We ran HSE on ordered Mg0.5Zn0.5Te [No. 115] ((100) biaxial strain, ε∥ = +1.5%, ε⊥ = 0) and found that its calculated smallest direct gap is 2.320 eV.
When InAl5N4As2 [No. 146] ((0001) biaxial strain, ε∥ = +2.4%, ε⊥ = 0) is calculated with GW (G0W0@r2SCAN), the calculated smallest direct gap is 2.450 eV.
We ran DD-RSH-CAM on LiScNiGe [No. 216] and found that its calculated smallest direct gap is 1.036 eV.
When B3N2P [I-4m2] (-1.5% biaxial strain in the (110) plane) is calculated with DD-r2SCANH, the calculated smallest direct gap is 2.649 eV.
When KNa2Au3SbP [No. 160] ((0001) in-plane biaxial strain of -1.6%) is calculated with HSE, the calculated smallest direct gap is 0.816 eV, the energy relative to the unstrained cell is 2.088 meV/atom and the mean in-plane stress, positive in tension is -0.857 GPa.
When LiTlTiF6 [No. 149] is calculated with PBEsol+SOC, the calculated smallest direct gap is 3.598 eV.
When Cd2HgZn3Te6 [No. 156] is calculated with EV93, the calculated smallest direct gap is 0.883 eV.
We ran HSE on RbMgCsF4 [No. 107] and found that its calculated smallest direct gap is 8.465 eV.
We ran PBEsol0 on SnPbGe3Si3 [No. 6] ((001) biaxial strain, ε∥ = +1.6%, ε⊥ = 0) and found that its calculated smallest direct gap is 0.825 eV, its energy relative to the unstrained cell is 7.982 meV/atom and its mean in-plane stress, positive in tension is 3.096 GPa.
We ran HSE on Cs2RbRhF6 [R-3] (+0.75% shear strain between [11-20] and [0001]) and found that its calculated smallest direct gap is 4.732 eV.
We ran HSE on ordered In0.5Al0.5P [No. 156] ((0001) in-plane biaxial strain of -1.5%) and found that its calculated smallest direct gap is 2.418 eV. In the lab, In0.5Al0.5P (zincblende random alloy, F-43m) shows a smallest direct gap of 2.6 eV (film, low-temperature optical absorption).
We ran HSE on MgCdHg2S4 [P3m1] and found that its calculated smallest direct gap is 1.318 eV.